| compound | space group | system | theory | result | experiment |
|---|---|---|---|---|---|
| RhPt2Pd2Au3 | P2/m | -1% biaxial strain in the (001) plane | LDA | N(E) within ~0.2 eV of E_F 1.310 states/eV per atom | - |
| TiSSe | - | sheet | PBEsol | avg. NN distance r_NN 2.443 angstrom; geometric thickness (center to center of the outermost atoms) 2.976 angstrom; lattice parameter a 3.410 angstrom; avg. NN distance at the Ti site (6 neighbors) 2.470 angstrom | - |
| TiTa2Al9 | Fmmm | +1% biaxial strain in the (001) plane | PBEsol | lattice parameter a 5.460 angstrom; unit-cell edge length b 8.617 angstrom; cell parameter along the c axis 16.17 angstrom; ρ 5.697 g/cm³; avg. NN distance r_NN 2.689 angstrom; minimum distance from Ti to its nearest neighbors 2.668 angstrom | - |
| Gd2O3 | P-3m1 | on the lattice of La2O3 | r2SCAN | lowest zone-center optical phonon frequency (negative if imaginary) 35.93 cm⁻¹ | - |
| lithium metaniobate (LiNbO3) | R3 | R3 order with 43% unlike pairs | SevenNet-0 (machine-learned potential) | formation energy per atom -2.4 eV per atom | LiNbO3 (rhombohedral, R3c): formation enthalpy = -1342 kJ/mol (powder, 298 K, oxide melt solution calorimetry with thermochemical cycle) |
| 3R-molybdenum(IV) selenide | - | +2% biaxial strain in the (0001) plane | LDA | energy relative to the unstrained structure 10.19 meV per atom; half-trace of the in-plane stress tensor (compression negative) 4.322 GPa | - |
| Nb2W2Se5Te3 | Pm | - | r2SCAN+D3(BJ) | formation energy per atom -0.6 eV per atom | - |
| TiTaMo6 | P4/mmm | at 3 GPa | PET-MAD-S 1.6 (machine-learned potential) | V/N 16 Å³/atom | - |
| SnSiO4 | Cmmm | - | PBE | G_VRH 122.3 GPa; E_VRH 309.9 GPa | - |
| TaNb2N3 | P-6m2 | - | PBE | V/N 11 Å³/atom | - |
| HfTa2Nb3C6 | Cm | - | PBEsol | formation energy per atom -0.7 eV per atom | - |
| Al3NAs2 | P3m1 | on the lattice of Al3NP2 | LDA | theoretical bandgap energy 0.0 eV | - |
| HfPtS4 | P2/m | on the lattice of HfPtSe4 | PBE+D3(BJ) | avg. NN distance r_NN 2.469 angstrom; avg. NN distance at the S site (3 neighbors) 2.512 angstrom | - |
| RuCo2NiSi8 | Cm | - | r2SCAN | lattice parameter a 12.72 angstrom; unit-cell edge length b 3.779 angstrom; cell parameter along the c axis 6.658 angstrom; ρ 5.278 g/cm³; avg. NN distance r_NN 2.309 angstrom; interaxial angle β in the conventional cell 99.17 deg | - |
| Pb2SSe | Fd-3m | - | PBE | ρ 7.646 g/cm³; avg. NN distance r_NN 3.037 angstrom; lattice parameter a 12.22 angstrom | - |
| half-Heusler NiMnSb | F-43m | +1.2% uniaxial strain along [001] | PBEsol | N(E) within ~0.2 eV of E_F 0.246 states/eV per atom; average Fermi velocity 8.012 10⁵ m/s; spin polarization around the Fermi energy 93.60 %; maximum local spin moment 3.526 Bohr magnetons; energy relative to the unstrained structure 0.874 meV per atom; tension-positive uniaxial stress 1.481 GPa | unstrained NiMnSb (F-43m): ordered moment = 3.85 μB (for Mn, XMCD sum rules) |